As measured, ZnF2 (P42/mnm) has a band gap of 7.0 eV. Calculations on tetragonal ZnF₂ with PBE (remark: doubtful) yield a theoretical minimum direct energy gap of 3.439 eV. With optB88-vdW, we obtain for InGa₄AsSb₄ (space group No. 160) (biaxial ε∥ = +1%, (112̄0) plane) a theoretical band gap of 0.0 eV. With LDA, we obtain for trigonal K₃NaCr₂O₈ (remark: doubtful) an effective mass of electrons of 4.71 m_0. With LDA, we obtain for Sn3Pb3Si2 (space group Pmm2) a theoretical band gap of 0.0 eV. With PET-OMat-S (machine-learned potential), we obtain for Fe3PtNi3 (space group R3m) (+1.2% biaxial strain in the (0001) plane) a volume of 12 Å^3/atom. Experiment gives GeO2 (P3221) at ambient pressure a volume of 13.53 Å³/atom (diffraction). With PBEsol, we obtain for alpha-quartz GeO₂ (external pressure of 3 GPa) a volume of 13 Å^3/atom. Calculations on Ga4SbAs3 (space group P-43m) (+1.5% uniaxial strain along [110]) with PBEsol yield a ρ of 5.342 g/cm^3, a mean nearest-neighbour distance of 2.490 Å, a distance from gallium to the closest atom in its first coordination shell of 2.476 Å, a longest Ga bond length in the first coordination shell of 2.598 Å and a mean transverse normal strain of -0.361 %. Calculations on HfVSe4 (space group P2/m) (+1.5% biaxial strain in the (100) plane) with PBE+D3(BJ) yield a theoretical band gap of 0.0 eV. With SCAN, we obtain for Pt₂NBr (space group No. 115) (at the lattice parameters of Pt₂NI) (remark: doubtful) a D(E) averaged from about 0.2 eV below to about 0.2 eV above EF of 0.300 states/eV per atom. Calculations on CdMg₄S₃Se₂ (space group No. 160) with optB88-vdW yield an effective mass of electrons of 0.22 m_0. Calculations on Cd₃S₂Se (space group No. 156) (uniaxial strain ε = +2% along [0001]) with HSE06@PBE yield a theoretical minimum direct energy gap of 1.385 eV. Calculations on ordered Hf₀.₅Zr₀.₅Br₄ (space group No. 3) (at the lattice parameters of HfZrCl₈) with PBE+D3(BJ) yield an effective mass of electrons of 1.58 m_0. Calculations on Rb₂FCl (space group No. 28) (uniaxial strain ε = -1.5% along [100]) with HSE06@PBE yield a theoretical band gap of 6.2 eV. With rSCAN, we obtain for Rb₂VNbO₆ (space group No. 225) a volume of 12 Å^3/atom. Calculations on NbO₂ (space group No. 141) with vdW-DF2 yield a D(E) averaged from about 0.2 eV below to about 0.2 eV above EF of 0.290 states/eV per atom and a relative energy vs. the C2/m polymorph of 28.70 meV/atom. With PBEsol, we obtain for a two-dimensional structure of ZrMoSe₄ a workfunction of 5.1 eV. With r2SCAN, we obtain for Fe₂HgP₂O₈ (space group No. 70) a total magnetic moment per atom of 0.0 μ_B/atom. Calculations on γ-ZrH (space group P42/mmc) with WC yield a theoretical band gap of 0.0 eV. Calculations on CoAuGe₂ (space group No. 31) (uniaxial strain ε = -1.5% along [100]) with PET-OMat-S (machine-learned potential) yield a volume of 16 Å^3/atom. With PBE+U, we obtain for CsInV₂O₇ (space group No. 13) a largest atomic spin magnetic moment of 0.000 Bohr magnetons. Calculations on klockmannite CuSe (space group P63/mmc) (+1.5% biaxial strain in the (0001) plane, other dimensions held) with PBE yield a D(E) averaged from about 0.4 eV below to about 0.4 eV above EF of 0.391 states/eV per atom, a strain energy Es of 4.914 meV/atom and an avg. in-plane stress (+ = tension) of 2.572 GPa. With optB86b-vdW, we obtain for ordered Si₂.₂₅Ge₀.₇₅N₄ (space group No. 1) a theoretical band gap of 3.8 eV. Calculations on CuSbOSe (space group No. 160) (external pressure of 8 GPa) with SevenNet-l3i5 (machine-learned potential) yield a volume of 17 Å^3/atom. Calculations on ordered Ba₀.₅Ca₀.₅ (space group No. 221) with PBEsol (remark: without LO-TO splitting) yield an ω_max(Γ) of 128 cm^-1. Calculations on In₃GaAl₂N₆ (space group No. 8) (biaxial ε∥ = +2.4%, (001) plane) with MACE-MPA-0 (machine-learned potential) yield a strain energy Es of 10.54 meV/atom and an avg. in-plane stress (+ = tension) of 5.174 GPa. Measurements on unstrained Co2Al5 (P63/mmc) find a density of 4.329 g/cm³ (X-ray). Measurements on unstrained Co2Al5 (hexagonal, P63/mmc) find a = 7.671, c = 7.62 Å. Calculations on Co2Al5 (space group P63/mmc) (-1.5% biaxial strain in the (0001) plane) with r2SCAN yield a lattice parameter along the a axis of 7.491 Å, a lattice parameter c of 7.570 Å, a ρ of 4.564 g/cm^3, a mean nearest-neighbour distance of 2.342 Å, a distance from cobalt to the closest atom in its first coordination shell of 2.302 Å and a longest Co bond length in the first coordination shell of 2.834 Å. With PBEsol, we obtain for Sn3Ge3N8 (space group Pm) (remark: doubtful: it includes the strain energy of another functional's geometry) a ΔEf of 0.0 eV per atom. With PBE, we obtain for YGaN₂ (space group No. 115) (at the lattice parameters of ScGaN₂) a mean nearest-neighbour distance of 2.002 Å and a mean distance d_avg of the 4 nearest atoms from the Y site of 2.158 Å. Calculations on L12 Ni₃Pd with PBEsol (remark: without LO-TO splitting) yield an ω_max(Γ) of 276 cm^-1. With PET-OMAD-S (machine-learned potential), we obtain for In₄BAsSb₄ (space group No. 160) a lowest zone-center optical phonon frequency (negative if imaginary) of 24.97 cm^-1. Experimentally, unstrained SnSe2 (CdI2 type, P-3m1) has a smallest direct gap of 1.62 eV (single crystal, 300 K, forbidden direct transitions, optical absorption edge). Calculations on 1T-SnSe₂ (shear strain of +5.4% between the [11̄00] and [0001] directions) with rev-vdW-DF2 yield a theoretical minimum direct energy gap of 0.666 eV. With GLLB-SC, we obtain for tetragonal BaO₂ a theoretical band gap of 5.5 eV.